Calculated properties

Q: What does DFT-PBE give for the (010) surface of ZrCS [C2/m] (5.4 Å film)?
A: The average nearest-neighbor distance ⟨dNN⟩ is 1.943 Å, the z_max − z_min of the slab's atomic positions is 4.603 Å and the smallest interatomic separation is 1.317 Å.

Q: What does DFT-PBEsol give for neutral Vac_Ti in rhombohedral BTO [R3m] (35-atom simulation cell)?
A: The mean outward relaxation of the nearest neighbours around the defect is 0.218 Å and the maximum host-atom displacement is 0.278 Å.

Task: estimate the AM05 result for BiSeI [Pnma] (remark: doubtful: it relaxed to a cell whose proportions differ from the given one's by over 8%).
Answer: average volume per atom 36.1 Å^3/atom
In the lab, it shows a volume of 32.34 Å³/atom (293 K, diffraction).

Q: What does DFT-PBE give for neutral F_i in ordered Ge0.875Si0.125 [P3m1] (32-atom simulation cell)?
A: The maximum host-atom displacement is 0.023 Å.

Task: estimate the PBE+D3 result for P substituting for S (site 3 of 3) in Hg6S3Se2Te [P3m1] (8.33% P).
Answer: calculated energy gap between occupied and unoccupied states 0.000 eV

Q: What does hybrid DFT (HSE06) give for neutral Vac_Se (next to 1 Hf and 2 Zr) in a sheet of Hf2ZrS3Se3 (27-atom simulation cell) (remark: doubtful: the k-mesh, or the interpolation on it, may be too coarse)?
A: The IP is 5.09 eV.

Q: What does LAK give for Ba_K in KNaTiF6 [F-43m] (substitution level 1/4)?
A: The total spin magnetic moment of the cell is 1 μ_B and the maximum atom-resolved spin moment is 0.241 μ_B.

Q: What does DFT (r2SCAN) give for Co_Cr in chromium(III) fluoride [R-3c] (substitution level 1/8)?
A: The lattice constant a is 4.902 Å, the c is 13.29 Å, the average distance from the dopant site to its 6 nearest neighbors is 1.935 Å and the per-atom volume change ΔV/V0 is 0.179 %.

Task: estimate the PBE+D3(BJ) result for Ga6Te4SeS [Cm].
Answer: electron effective mass m* 0.24 m₀

Q: What does DFT-PBE give for the (100) surface of Al3P2As [I-4m2] (5.9 Å film)?
A: The calculated E_gap is 0.39 eV.

Task: estimate the PBEsol0 result for neutral Vac_Sc (site 1 of 3) in Sc3Ga2AlN6 [Cm] (36-atom simulation cell) (remark: doubtful).
Answer: calculated largest spacing between adjacent energy levels near the Fermi level 1.399 eV

Task: estimate the PBE0 result for neutral Sb_Al (next to 4 As) in Al5P2As2Sb [Imm2] (30-atom simulation cell) (remark: doubtful).
Answer: calculated largest spacing between adjacent energy levels near the Fermi level 1.044 eV and calculated energy gap between occupied and unoccupied states 1.044 eV

Q: What does PET-MAD-S 1.6+D3(BJ) (machine-learned potential) give for SnPtS4 [P2/m]?
A: The B0 is 46 GPa.

Task: estimate the MACE-MPA-0 (machine-learned potential) result for a neutral Zn-on-Mg antisite (site 2 of 2) in Mg2Zn3O5 [R3m] (30-atom cell, from the pure elements).
Answer: ΔEf 2.28 eV

Task: estimate the DFT (LDA) result for Ge3HfSi2N8 [C2] (remark: doubtful).
Answer: hole eff. mass (directional harmonic avg.) 1.520 m₀

Task: estimate the DFT-PBEsol result for the (110) ordered NiGe0.5Si0.5 surface [Pmm2] (film 9.1 angstroms in thickness) (remark: doubtful: it includes the strain energy of another functional's geometry).
Answer: surface formation energy 1.15 J m-2

Task: estimate the vdW-DF-cx result for the (11-20) PbSnSSe surface [R3m] (film 8.4 angstroms in thickness).
Answer: calculated E_gap 0.92 eV

Task: estimate the DFT-PBE result for neutral Vac_As (site 2 of 3) in ordered InP0.4As0.6 [Cm] (30-atom simulation cell).
Answer: mean outward relaxation of the nearest neighbours around the defect -0.221 Å and maximum host-atom displacement 0.395 Å

Q: What does PBE+D3(BJ) give for Hf3S4Se2 [Cm]?
A: The hole eff. mass (directional harmonic avg.) is 0.382 m₀.

Q: What does DFT-PBE give for Y2ScAlN4 [I4/mmm] (remark: doubtful)?
A: The electron effective mass m* is 0.25 m₀.

Task: estimate the DFT-PBEsol result for Li4CuAg3S4 [I-42m] (remark: doubtful: the gap is so narrow that the bands may be crossed or inverted).
Answer: calculated E_gap 0.12 eV

Q: What does MACE-MPA-0 (machine-learned potential) give for TaNbC2 [Pm]?
A: The Voigt–Reuss–Hill shear modulus is 80.59 GPa, the Young's modulus (Voigt–Reuss–Hill average) is 220.0 GPa, the ω_max(Γ) of the simulation cell is 762.0 cm⁻¹, the polycrystalline Poisson's ratio ν (Hill average) is 0.365, the polycrystalline longitudinal elastic wave velocity vl is 6.135 km s⁻¹ and the polycrystalline shear wave velocity is 2.829 km s⁻¹.

Q: What does HSE06@PBE give for the (100) orthorhombic calcium hydride surface (film 11.8 angstroms in thickness)?
A: The calculated E_gap is 4.28 eV.

Q: What does hybrid DFT (HSE06) give for the (100) surface of tetragonal WO3 [P4/ncc] (10.5 Å film)?
A: The IP is 9.73 eV.